Calculated properties

Compound  Space group  System  Functional  Result  measured
diamond-cubic Ge  Fd-3m  -  HSE06+D3  long-wavelength transverse optical (TO) phonon frequency 313 1/cm; Γ-point LO phonon wavenumber 313 1/cm  zone-centre TO phonon = 301 cm⁻¹ (300 K), zone-centre LO phonon = 9.02 THz (diamond)
CdIn2S4  Fd-3m  on the r2SCAN structure  r²SCANh  calculated band gap E_g 2.34 eV  band gap = 2.3 eV (thiospinel, powder, UV-vis/NIR diffuse reflectance)
scacchite (manganous chloride)  R-3m, no. 166  -  r²SCAN+D4  volume per atom 22.8 Å3/atom  -
Ba4O10Ru3  Cmce, no. 64  -  r²SCANh  calculated band gap E_g 1.29 eV  -
CaNb2O6  Pbcn  -  rVV10  formation energy from the elements -3.09 eV per atom  formation enthalpy = -2664 kJ/mol (powder, 298.15 K)
monoclinic MoO2  P21/c  -  r²SCAN+D4  unit-cell parameter a 5.526 Å; unit-cell edge length b 4.864 Å; unit-cell edge length c 5.626 Å; lattice angle β 120.21 deg  a = 5.611, b = 4.856, c = 5.628 Å (monoclinic, on the paper's own axes)
rock-salt rubidium fluoride  Fm-3m, no. 225  -  HSEsol  formation energy from the elements -2.75 eV per atom  formation enthalpy = -558 kJ/mol, or -2.89 eV/atom (298 K, thermochemical tables)
iron(II) orthogermanate  Fd-3m, no. 227  -  DFT-r2SCAN  formation energy from the elements -1.54 eV per atom  -
La3Ni  Pnma, no. 62  -  PBE+D3  formation energy from the elements -0.17 eV per atom  formation enthalpy = -52.1 kJ/mol
rock-salt rubidium chloride  Fm-3m, no. 225  -  DFT-PBE  long-wavelength transverse optical (TO) phonon frequency 102 1/cm  zone-centre TO phonon = 118 cm⁻¹ (single crystal, far-infrared absorption)
rock-salt TmTe  Fm-3m  4f electrons in the valence  B3LYP  m_spin(Tm) 1.01 μ_B  -
yttrium tritelluride  Cmcm, no. 63  -  BEEF-vdW  longitudinal elastic wave velocity 2.86 km s⁻¹; transverse acoustic velocity 1.60 km s⁻¹; Debye temperature T_D 149 K  Debye temperature = 184 K (in the charge-density-wave state, from the low-temperature heat capacity, on a single crystal)
hcp Zn  P63/mmc  -  DFT-r2SCAN  cohesive energy per atom 1.46 eV per atom  cohesive energy = 130.7 kJ/mol (enthalpy of atomisation)
Cs2PdSe8  I4_1/acd, no. 142  -  BLYP  unit-cell parameter a 15.981 Å; unit-cell edge length c 14.298 Å  -
perovskite KZnF3  Pm-3m  -  optB86b-vdW  elastic constant C33 134 GPa; elastic constant C44 34.2 GPa; elastic constant C66 34.2 GPa  C44 = 38.1 GPa
perovskite samarium orthochromite  -  -  optB88-vdW  unit-cell parameter a 5.558 Å; unit-cell edge length b 7.656 Å; unit-cell edge length c 5.352 Å  a = 3.86 Å (perovskite, pseudocubic cell, on the paper's own axes)